Simulation summary

According to r2SCAN, monoclinic BaSr2Pb3S6 in C2/m, monoclinic (on the lattice of BaCa2Pb3S6) has an average nearest-neighbour interatomic distance of 2.931 Å and a mean distance between the strontium site and the 6 closest atoms of 2.964 Å.

According to SevenNet-0+D3(BJ) (machine-learned potential), triclinic ordered ZrS2Br1.5Cl0.5 in P1, triclinic has a bulk elastic modulus of 22 GPa.

At the r2SCAN level, tetragonal SrY3Zn2 in P4/mmm, tetragonal (on the lattice of SrCa3Zn2) shows a N(E) within ~0.2 eV of E_F of 1.302 states/eV per atom, an orientationally averaged unscreened plasma frequency of 3.074 eV, an in-plane Drude plasma frequency of 3.249 eV, a direction-averaged ρλ of 15.42 10⁻¹⁶ Ω m², a (ρλ)_ab of 13.90 10⁻¹⁶ Ω m² and an out-of-plane (c-axis) ρλ product of 19.70 10⁻¹⁶ Ω m².

According to optB86b-vdW, cubic Ti2NbCu in Fm-3m, cubic has a calculated bandgap energy of 0.0 eV.

At the PBEsol level, tetragonal TiPdPtAu in I-4m2, tetragonal shows a bulk elastic modulus of 218 GPa.

At the r2SCAN level, monoclinic HfZr5Ga3N3 in Cm, monoclinic shows an a-axis lattice constant of 5.612 Å, a unit-cell parameter b of 9.720 Å, a cell length c of 7.295 Å, a density of 7.649 g/cc, an average nearest-neighbour interatomic distance of 2.413 Å and a cell angle beta (conventional cell) of 104.9 degrees.

According to PET-OMat-S (machine-learned potential), cubic ordered Mg0.75Hg0.25Te in P-43m, cubic (+3% uniaxial strain along [001], other dimensions held) has a strain-induced change in total energy of 4.402 meV per atom and a uniaxial normal stress (compression negative) of 1.306 GPa.

At the optB86b-vdW level, CaSrGaSi in Amm2 shows a N(E) within ~0.2 eV of E_F of 0.370 states/eV per atom.

At the PET-OMat-S (machine-learned potential) level, cubic Ti3SiC in Pm-3m, cubic shows a lowest optical-branch frequency at the BZ center (negative for an imaginary mode) of 129.1 1/cm.

According to r2SCAN, tetragonal LaPt4Zn2 in I4/mmm, tetragonal has a formation enthalpy of -0.7 eV atom⁻¹.

Experiment gives unstrained CaO (Fm-3m) a density of 3.3 g/cm³ (298 K). Experiment gives unstrained CaO (cubic, Fm-3m) a = 4.811 Å. At the r2SCAN level, rock-salt CaO in Fm-3m (-1% biaxial strain in the (111) plane) shows an a-axis lattice constant of 4.787 Å, a density of 3.397 g/cc, an average nearest-neighbour interatomic distance of 2.393 Å, a smallest first-neighbour distance of calcium of 2.393 Å, a longest Ca bond length in the first coordination shell of 2.393 Å and a relative change in the (111) interplanar spacing of 0.584 %.

At the PBEsol level, Cs2MgSiTe4 in I-42m shows a C13 of 7.38 GPa, a C33 of 50.38 GPa, a C44 of 7.31 GPa, a Poisson's ratio (Hill) of 0.292, a longitudinal sound speed in the polycrystalline material of 2.466 km s⁻¹ and a polycrystalline shear wave velocity of 1.337 km s⁻¹.

According to HISS, orthorhombic ordered Pb2Ge1.5Si1.5 in Imm2, orthorhombic has a N(E) within ~0.2 eV of E_F of 0.095 states/eV per atom.

According to r2SCAN, Ba2ZrTiN4 in P4mm (remark: without LO-TO splitting) has a maximum zone-center phonon frequency (no LO-TO splitting) of 779 1/cm.

According to HSE06, monoclinic Cs2TiF4Cl2 in C2/m, monoclinic (at 2 GPa) has a lowest optical-branch frequency at the BZ center (negative for an imaginary mode) of 36.42 1/cm.

At the r2SCAN level, monoclinic Ru5Ge in P2/m, monoclinic (remark: without LO-TO splitting) shows a maximum zone-center phonon frequency (no LO-TO splitting) of 244 1/cm.

In the lab, Li2GeF6 (P321) shows a volume of 10.48 Å³/atom (diffraction). At the r2SCAN level, trigonal Li2GeF6 in P-31m, trigonal shows an average volume per atom of 10 Å3/atom.

At the HISS level, trigonal NaSrRhF6 in P312, trigonal shows a bulk elastic modulus of 59 GPa.

At the SevenNet-l3i5 (machine-learned potential) level, tetragonal Rb2NaZrOF5 in I4mm, tetragonal (remark: without LO-TO splitting) shows a maximum zone-center phonon frequency (no LO-TO splitting) of 782 1/cm.

According to MACE-MPA-0 (machine-learned potential), MgCuInTeS2 in Cm has a formation enthalpy of -0.7 eV atom⁻¹.

According to r2SCAN, α-Mg2C3 (-1.2% biaxial strain in the (001) plane) has a longest C bond length in the first coordination shell of 1.321 Å and a relative change in the (001) interplanar spacing of 1.036 %.

At the PBEsol level, TiZrTa2Si2 in I4mm (remark: without LO-TO splitting) shows a maximum zone-center phonon frequency (no LO-TO splitting) of 395 1/cm.

At the r2SCAN+D3(BJ)-ATM level, Rb2BiSbO4 in C2 (remark: doubtful: it includes the strain energy of another functional's geometry) shows a formation enthalpy of -1.6 eV atom⁻¹.

At the r2SCAN level, trigonal ZnSnSeO6 in P312, trigonal (remark: doubtful: two programs disagree under PBEsol) shows a calculated bandgap energy of 1.6 eV.